Simulation summary

ScSbSe (P4/nmm, #129) | DFT-HSE06 | calculated band gap: 0.0 eV
CuPt-ordered GaAlAs2 | r²SCANh | calculated band gap: 1.9 eV
MnPt2Se6 (C2/m) | DFT-HSE06 | calculated band gap: 0.0 eV
Nb2O5 (niobium oxide) (Cmmm, #65) | DFT-HSE06 | calculated band gap: 2.9 eV; vs measured: Nb2O5 (amorphous): band gap 3.4 eV
MgHf4N5 (magnesium hafnium nitride) (C2/m, #12) | DFT-r2SCAN | calculated band gap: 0.0 eV
MgHg4Se5 (magnesium mercury selenide) (I-4, #82) | DFT-HSE06 | calculated band gap: 0.6 eV
Lu4In2O9 (lutetium indium oxide) (P-3c1, #165) | r²SCAN+rVV10 | calculated band gap: 3.5 eV
intermetallic CsAu3Pb4 (P4/mmm, #123) | DFT-r2SCAN | calculated band gap: 0.0 eV
Ga2Te3 (gallium telluride) (Imm2, #44) | G0W0 with spin-orbit coupling | calculated band gap: 1.2 eV; vs measured: Ga2Te3 (sphalerite, F-43m): band gap 1.35 eV (298 K)
Ho2O3 (C2/m) | DFT-HSE06 (remark: 4f levels left out) | calculated band gap: 5.6 eV; vs measured: Ho2O3 (Ia-3): band gap 5.42 eV
BiSc3S6 (bismuth scandium sulfide) (P21/m, #11) | DFT-HSE06 | calculated band gap: 2.4 eV
HgCd4Te5 (mercury cadmium telluride) (R3m, #160) | HSE06+D3 | calculated band gap: 1.1 eV; vs measured: HgCd4Te5 (alloy, F-43m): band gap 1.05 eV (300 K, optical transmission)
MgCrO4 (magnesium chromium oxide) (Cmcm, #63) | HSE06 with spin-orbit coupling | calculated band gap: 3.8 eV
Y3HgS (yttrium mercury sulfide) (Pnma, #62) | DFT-r2SCAN | calculated band gap: 0.0 eV
GaSiAs (Imm2) | DD-RSH-CAM with spin-orbit coupling | calculated band gap: 1.4 eV
Sc3InN2 (scandium indium nitride) (P63/mmc, #194) | DFT-r2SCAN | calculated band gap: 0.0 eV
intermetallic Hf2Pd2Au (Cmcm, #63) | DFT-r2SCAN | calculated band gap: 0.0 eV
AgGaGeSe4 (I-4, #82) | DFT-HSE06 | calculated band gap: 2.2 eV; vs measured: AgGaGeSe4 (tetragonal): band gap 2.27 eV
ZrSnSe4 (zirconium tin selenide) (Imm2, #44) | DFT-HSE06 | calculated band gap: 1.2 eV
Cd4Se3S (Pmn21, #31) | r²SCAN+rVV10 | calculated band gap: 1.2 eV
Fe3GaGe2 (iron gallium germanide) (P6/mmm, #191) | DFT-r2SCAN | calculated band gap: 0.0 eV
Ti2SnO6 (titanium tin oxide) (P-31m, #162) | DD-r²SCANH with spin-orbit coupling | calculated band gap: 3.9 eV
intermetallic Ta4Mo3 (C2/m, #12) | DFT-r2SCAN | calculated band gap: 0.0 eV
BaP4Te2 (Pnma, #62) | DFT-HSE06 | calculated band gap: 1.7 eV